First-principles data

rock-salt VN in Fm-3m, No. 225 / r²SCAN / bulk modulus K 338 GPa [observed: VN (Fm-3m): bulk modulus 268 GPa (single crystal, film, Voigt-Reuss-Hill average of measured single-crystal elastic constants)]
CsK2Sb in Fm-3m, No. 225, (110) face, 9.1 Å slab / HSE06 / ionization potential (IP) 2.80 eV [observed: CsK2Sb (Fm-3m): ionisation energy 1.93 eV (film, photoemission spectral response)]
RbKAuSb in P21/m / r²SCAN / a-axis lattice constant 6.395 Å / b-axis length 6.729 Å / length of lattice vector c 7.000 Å
Sr2Ga3Al in P-6m2, No. 187, Al_i^× center, 24-atom host supercell / r²SCAN / largest displacement magnitude among host-lattice atoms 0.991 Å
MnCo4Ru in Amm2, No. 38 / PBEsol (remark: doubtful) / mass per unit volume 10.25 g/cc / ⟨dNN⟩ 2.419 Å / a-axis lattice constant 3.943 Å / b-axis length 2.491 Å / length of lattice vector c 12.92 Å / mean bond length at the Ru site for 12-fold coordination 2.486 Å
RuIr8, (110) film, about 12 Å thick ({100} on the underlying cubic axes), with Au for the outermost Ir / PBEsol / ⟨dNN⟩ 2.649 Å / distance between the outermost atomic planes 9.827 Å / nearest-neighbour distance from a substitution site to the rest of the slab 2.834 Å
Fe3CoPtNi3 in Fmmm / HSE06 (remark: doubtful: the cell isn't fully relaxed) / enthalpy of formation -0.32 eV per atom
FeCo2 in P4/mmm, neutral Co vacancy (next to 8 Fe), 24-atom cell, Fe-rich / r²SCAN / formation energy E_f 1.86 eV
AuCu7Sn8 in P-3m1, No. 164 / HSE06 / near-Fermi-level density of states (DOS, window half-width ≈ 0.4 eV) 0.276 states/eV per atom
Hf2S3Se in Pm, No. 6 / HSE06+D3 / calculated band gap 1.55 eV
Ta2NbN3 in P6_3/mmc, No. 194, B_i^× center, pure-element reservoirs, 48-atom supercell / PET-OMat-S (machine-learned potential) / formation energy E_f 2.82 eV
InTaO4 in Cmmm, No. 65, (100) face, 6.8 Å slab / r²SCAN / calculated minimum direct band gap 2.024 eV
NdRh2P2 in P4/nmm, No. 129 / WC / near-Fermi-level density of states (DOS, window half-width ≈ 0.2 eV) 3.335 states/eV per atom / spin polarization around the Fermi energy 83.87 % / maximum local spin moment 3.145 Bohr magnetons
Mg6InAl in P4/mmm, No. 123 / TPSS / near-Fermi-level density of states (DOS, window half-width ≈ 0.4 eV) 0.427 states/eV per atom
LaC8 in P6/mmm, No. 191 / MACE-MPA-0 (machine-learned potential) / V/N 11.5 A^3/atom
ZrNbRu2 in Fm-3m, No. 225, Zr_Ru^× center, 32-atom host supercell / LDA / near-Fermi-level density of states (DOS, window half-width ≈ 0.4 eV) 0.825 states/eV per atom
PtTe in R-3m, Sn substituting for Pt, 12.5% Sn / r²SCAN+D3(BJ) / a-axis lattice constant 4.015 Å / length of lattice vector c 20.01 Å / mean distance between the dopant and its 6 nearest neighbours 2.804 Å / change in average atomic volume 2.149 %
Ca2NiWO6 in P2_1/c, No. 14 / HSEsol / magnetization M 0.20 μB/atom
Nb5TiC6 in C2/m, No. 12, V_C^× center (site 2 of 2), 36-atom host supercell / PBEsol / near-Fermi-level density of states (DOS, window half-width ≈ 0.4 eV) 0.341 states/eV per atom
Rh4CoGa5 in P4/mmm, (110) surface, 6.3 Å film / PBEsol (remark: doubtful) / maximum local spin moment 0.294 Bohr magnetons
Ge3Si3N8 in P3, No. 143 / LAK / calculated largest gap near EF 4.287 eV / calculated energy separation between the highest filled and lowest empty states 4.287 eV
In2Al4As5Sb in P3m1, No. 156, Ge_Al center (site 2 of 4), substitution level 1/16 / LDA (remark: doubtful: the moment doesn't fit the electron count, so bands are partly filled on this k-mesh) / calculated energy separation between the highest filled and lowest empty states 0.000 eV
AgCuSn in I4/mmm, No. 139, (100) face, 8.2 Å slab / HSE06 (remark: doubtful: the cells may differ in a second way, such as a distortion that only some of them made, so their differences needn't come from the stated change) / near-Fermi-level density of states (DOS, window half-width ≈ 0.2 eV) 0.246 states/eV per atom
Cd3ZnSTe3 in Amm2 / r²SCAN / enthalpy of formation -0.56 eV per atom
SrN6 in Fddd / r²SCAN / calculated largest gap near EF 4.117 eV / calculated energy separation between the highest filled and lowest empty states 4.117 eV
Cu3AsS4 in P-43m, No. 215 / optB88-vdW / near-Fermi-level density of states (DOS, window half-width ≈ 0.4 eV) 0.401 states/eV per atom
Ta2Si in I4/mcm, No. 140 / PBEsol / V/N 15.8 A^3/atom
NbMnRuIr in F-43m, No. 216 / r²SCAN (remark: without LO-TO splitting) / highest phonon wavenumber at q = 0 (without LO–TO splitting) 235 cm^-1
Ta2Au in Fmmm, No. 69, (100) face, 9.1 Å slab / HSE06 / WF 3.89 eV
Fe6ZrGe4 in R-3m, No. 166, (0001) face, 6.6 Å slab / LDA (remark: not the ground state; doubtful) / near-Fermi-level density of states (DOS, window half-width ≈ 0.2 eV) 0.865 states/eV per atom / spin polarization around the Fermi energy -7.71 %
RbNa2AuO2 in Pnnm, No. 58, (001) face, 10.1 Å slab / PBEsol / electron affinity 2.00 eV
CaSn2O5 in Cmcm, No. 63, V_Sn^× center, 48-atom host supercell / HLE17 / total spin moment ms of the cell 2 Bohr magnetons / maximum local spin moment 0.772 Bohr magnetons